Within AM05, rhombohedral Bi in R-3m is found to have an atomic volume of 34.7 Å^3/atom. Experiment gives Bi (R-3m) a volume of 35.38 Å³/atom (diffraction).
Within HSE06+D3, NaCrSi2O6 pyroxene is found to have a calculated minimum direct band gap of 5.09 eV.
Within revPBE, Sr3Cu2Sc2O5S2 in I4/mmm is found to have an E_f of -2.28 eV/atom.
inverse spinel MgFe2O4 in Imma was studied in r²SCAN+U (remark: the highest polar mode's), where its TO phonon wavenumber at the Brillouin zone centre equals 683 1/cm.
rutile NiF2 was studied in BLYP, where its bulk modulus equals 102 GPa. Experiment gives it a bulk modulus of 120.7 GPa (adiabatic).
Within r²SCANh, manganocolumbite (MnNb2O6) is found to have an atomic volume of 11.7 Å^3/atom. In the lab, MnNb2O6 (Pbcn) shows a volume of 11.73 Å³/atom (diffraction).
(NH4)6Sb4(SO4)3F12 in P3 was studied in r²SCAN, where its ε∞ equals 2.52.
Within BLYP, CsDyZnTe3 in Cmcm is found to have an a of 4.565 Å, a unit-cell edge length b of 17.819 Å and a lattice constant c of 12.054 Å. As measured, it has a = 4.384, b = 16.709, c = 11.619 Å (153 K, diffraction, on the paper's own axes).
Na2SrGeS4 in R3c (geometry optimized with r2SCAN) was studied in r²SCAN with spin-orbit coupling, where its calculated Eg equals 3.18 eV. In experiments on Na2SrGeS4 (R3c), the band gap is 3.8 eV (powder, optical absorption edge).
Within revPBE+D3, NaOsO3 in Pnma is found to have an elastic stiffness constant C33 of 252 GPa, an elastic stiffness constant C44 of 67.9 GPa and an elastic stiffness constant C66 of 73.5 GPa.
C40 NbSi2 in P6222 was studied in PBEsol, where its lattice constant c equals 6.576 Å. As measured, it has a = 4.785, c = 6.576 Å (CrSi2 type (C40), X-ray diffraction).
W was studied in RPBE, where its elastic stiffness constant C33 equals 506 GPa, its elastic stiffness constant C44 equals 141 GPa and its elastic stiffness constant C66 equals 141 GPa. Experimentally, W (Im-3m) has a C44 of 151.4 GPa (bcc, single crystal, 298 K).
Within BEEF-vdW, SrAuSi3 in I4mm is found to have an a of 4.463 Å and a lattice constant c of 9.956 Å. In experiments on SrAuSi3 (I4mm), a = 4.409, c = 9.947 Å.
Mg2Pb in Fm-3m was studied in BLYP, where its elastic stiffness constant C33 equals 53.2 GPa, its elastic stiffness constant C44 equals 24.4 GPa and its elastic stiffness constant C66 equals 24.4 GPa. As measured, Mg2Pb (Fm-3m) has a C44 of 30.9 GPa.
Within revPBE, β-AgI is found to have a polycrystalline shear modulus G of 6.04 GPa, an E (polycrystalline average) of 16.5 GPa, an isotropic transverse contraction ratio of 0.367, an elastic stiffness constant C11 of 29.3 GPa, an elastic stiffness constant C12 of 17.9 GPa and an elastic stiffness constant C13 of 14.8 GPa. Experiment gives it a shear modulus of 4.4 GPa (β), a Young's modulus of 12 GPa (β), a Poisson's ratio of 0.4 (β), a C11 of 29.3 GPa (295 K), a C12 of 21.3 GPa (β, single crystal, 298 K, constant electric field) and a C13 of 19.6 GPa (β, single crystal, 298 K, constant electric field).
rock-salt KBr in Fm-3m was studied in PBE+D3, where its a equals 6.565 Å. In the lab, it shows a = 6.59 Å (298 K).
stibiocolumbite (NbSbO4) was studied in PBEsol, where its a equals 5.549 Å, its unit-cell edge length b equals 4.922 Å and its lattice constant c equals 11.813 Å. Experimentally, it has a = 5.557, b = 4.932, c = 11.795 Å (diffraction, on the paper's own axes).
Within PBE0, CsSbS2 in P21/c is found to have an atomic volume of 34.5 Å^3/atom. Measurements on it find a volume of 32.64 Å³/atom (diffraction).
Within HSE06, corrected for spin-orbit coupling, CoSb3 skutterudite is found to have a calculated Eg of 0.58 eV. Measurements on it find a band gap of 0.23 eV (skutterudite).
Sb2O5 in C2/c was studied in r²SCAN, where its atomic volume equals 11.5 Å^3/atom. Experiment gives it a volume of 11.37 Å³/atom (diffraction).
orthorhombic NdGaO3 was studied in PBE+D3, where its a equals 5.570 Å, its unit-cell edge length b equals 7.754 Å and its lattice constant c equals 5.442 Å. In experiments on NdGaO3 (Pnma), a = 5.495, b = 7.687, c = 5.418 Å (diffraction, on the paper's own axes).
CdSiP2 chalcopyrite was studied in RPBE, where its polycrystalline shear modulus G equals 38.3 GPa, its E (polycrystalline average) equals 96.8 GPa, its isotropic transverse contraction ratio equals 0.265, its elastic stiffness constant C11 equals 109 GPa, its elastic stiffness constant C12 equals 46.6 GPa and its elastic stiffness constant C13 equals 53.7 GPa.
Within r²SCANh, BaY2ZnO5 in Pnma is found to have a static dielectric constant of 18.6. Experimentally, it has a static permittivity of 15.4 (ceramic, microwave frequency).
Within r²SCANh, KCN in Pmmn is found to have an atomic volume of 22.5 Å^3/atom.